First-principles data

## La₄FeSb₂Se₁₀ [Pbcm]
PBEsol results
enthalpy of formation: -1.3 eV atom⁻¹

## thorium sulfide Th₂S₃ [Pnma]
MACE-MPA-0 (a learned potential that was trained on PBE), at its own relaxed structure and not DFT's results
enthalpy of formation: -1.9 eV atom⁻¹
expt.: formation enthalpy = -1082.7 kJ/mol (298 K)

## copper chromium oxide CuCrO₂ [R3̄m]
r²SCANh results
volume per atom: 11 Å^3/atom
expt.: volume = 10.91 Å³/atom (diffraction)

## ZnSb₂O₆ [P4₂/mnm]
rev-vdW-DF2 results
enthalpy of formation: -1.5 eV atom⁻¹

## chalcopyrite ZnSiP₂ [I4̄2d]
HSE06+D3 results
high-frequency dielectric constant: 8.84
expt.: electronic permittivity = 9.6 (in the basal plane)

## smithsonite (ZnCO3) [R-3c]
r²SCAN+rVV10 results
length of lattice vector a: 4.640 Å
lattice parameter c: 14.845 Å
expt.: a = 4.66, c = 14.99 Å (smithsonite)

## cesium copper iodide Cs₃Cu₂I₅ [Pnma], at the r2SCAN+rVV10 geometry
mBJ results
calculated E_gap: 3.5 eV
expt.: band gap = 3.8 eV (single crystal)

## chalcopyrite CuAlS2 [I-42d]
r²SCAN+D4 results
polycrystalline shear modulus G: 38.2 GPa
E_iso: 101 GPa
effective isotropic Poisson ratio: 0.316
elastic tensor component C11: 121 GPa
elastic tensor component C12: 72.9 GPa
elastic tensor component C13: 76.7 GPa

## body-centered cubic Ba
r²SCAN results
polycrystalline shear modulus G: 5.92 GPa
E_iso: 14.4 GPa
effective isotropic Poisson ratio: 0.217
elastic tensor component C11: 12.7 GPa
elastic tensor component C12: 6.4 GPa
elastic tensor component C13: 6.4 GPa
expt.: shear modulus = 5 GPa, Young's modulus = 12.4 GPa (BCC, 298 K), Poisson's ratio = 0.28 (A2, 298 K), C11 = 12.6 GPa (single crystal), C12 = 8 GPa (single crystal)

## Cs₂W₃O₉(TeO₃) [P6₃]
HSE06 results
K_0: 51 GPa

## cubic perovskite KMnF3 [Pm-3m]
LDA results
enthalpy of formation: -2.6 eV atom⁻¹

## sursassite (Mn₂Al₃Si₃O₁₁(OH)₃)
r²SCAN0 results
calculated direct band gap: 6.55 eV